| Formula | Space group | Case | Functional | Remark | Result | measured |
|---|---|---|---|---|---|---|
| GaAlP2 | P-4m2 | - | GLLB-SC | - | effective mass of electrons 0.50 m0 | - |
| MgVAsP | No. 187 | superlattice, 2/2 stacking | DFT-r2SCAN | doubtful: it includes the strain energy of another functional's geometry | E_f -0.5 eV/atom | - |
| KSnSb | No. 186 | - | DFT-PBEsol | - | mean atomic volume 36 Å³ per atom | volume 35.89 Å³/atom (diffraction) |
| MoSeTe | - | 2D sheet, 2L, θ = 180°, Te-over-hollow registry | DFT (LDA) | - | bilayer binding energy 0.202 J m-2 | - |
| ordered Mg0.25Cd0.25Zn0.5Te | No. 156 | superlattice, 1/1 stacking | PET-OMAD-S (machine-learned potential) | - | bulk modulus B_0 42 GPa | - |
| ScInN2 | P3m1 | 1 + 1 superlattice | DFT-PBEsol | - | bulk modulus B_0 139 GPa | - |
| Au2AlPbO4 | No. 187 | superlattice, 2/2 stacking | SevenNet-0 (machine-learned potential) | - | bulk modulus B_0 137 GPa | - |
| ordered NbS0.5Se0.5Te | No. 156 | - | DFT (LDA) | doubtful | D(E) averaged from about 0.4 eV below to about 0.4 eV above E_F 0.772 states/eV per atom | - |
| V4Ga2PN | P-3m1 | 1 + 1 superlattice | DFT (LDA) | - | calculated electronic band gap 0.0 eV | - |
| Cr2Se2Te | - | 2D sheet, 0°-stacked bilayer with Te directly above non-interfacial Se | DFT (LDA) | - | magnetization M 1.2 μ_B/atom | - |
| InSbSeTe2 | - | 2D sheet | HSE06@PBE | doubtful | electron affinity χ 4.6 eV | - |
| WReP2 | No. 25 | - | PET-OMAD-S (machine-learned potential) | - | mean atomic volume 14 Å³ per atom | - |